Calculated properties

* CuAl3 (space group C2/m), on the lattice of AgAl3: GGA-PBE mean nearest-neighbour distance 2.799 Å, mean distance d_avg of the 12 nearest atoms from the Cu site 2.860 Å
* In2AlP2As (space group P3m1): PET-MAD-S 1.6 (machine-learned potential) lowest optical phonon frequency at Γ (imaginary shown as negative) 45.11 cm-1
* CdZnS2 (space group P3m1): GGA-PBEsol lowest optical phonon frequency at Γ (imaginary shown as negative) 56.55 cm-1
* Sn5Se2Te3 (space group R-3m), -1.2% uniaxial strain along [0001]: DFT-LDA strain energy 0.610 meV atom⁻¹, uniaxial stress σ (positive in tension) -0.565 GPa
* Ga2AlBN4 (space group Cm): r²SCAN electron effective mass m* 0.31 mₑ
* bcc Nb: MACE-MPA-0 (machine-learned potential) cell volume per atom 18.2 Å³ per atom [measured: volume 18.56 Å³/atom (diffraction)]
* FePt2Pd (space group Pmmm): PET-OMat-S (machine-learned potential) formation energy per atom -0.17 eV per atom
* Sb2SeTe2, ultrathin sheet, +2% uniaxial strain along the shortest lattice vector: GGA-PBE mean nearest-neighbour distance 3.007 Å, geometric thickness (center to center of the outermost atoms) 7.042 Å, minimum first-shell distance around Te 2.999 Å, maximum first-shell Te–neighbour separation r_max 3.014 Å, transverse in-plane strain ε_trans -0.451 %
* Nb4AsP3 (space group Fdd2): PET-OMAD-S (machine-learned potential) isotropic shear modulus μ (Hill approximation) 89.16 GPa, E_Hill 228.1 GPa, highest phonon frequency at q = 0 for the cell used in the calculation 382.4 cm-1, ΔE vs. Pmm2 order 4.815 meV atom⁻¹
* Sb2Se3, ultrathin sheet, under an in-plane biaxial strain of -2%: MS2 computed energy band gap 0.97 eV
* GaAl2BP4 (space group Pm), +1% biaxial strain in the (001) plane: GGA-PBE lattice parameter a 7.553 Å, b-axis lattice constant 3.742 Å, c 10.52 Å, crystallographic density D_x 2.886 g/cm3, mean nearest-neighbour distance 2.207 Å, minimum first-shell distance around P 2.004 Å
* ordered Ga0.25Al0.75N (space group P-43m), (001) plane strained biaxially by -3%: MACE-MPA-0 (machine-learned potential) strain energy 17.96 meV atom⁻¹, average in-plane stress (tensile positive) -9.125 GPa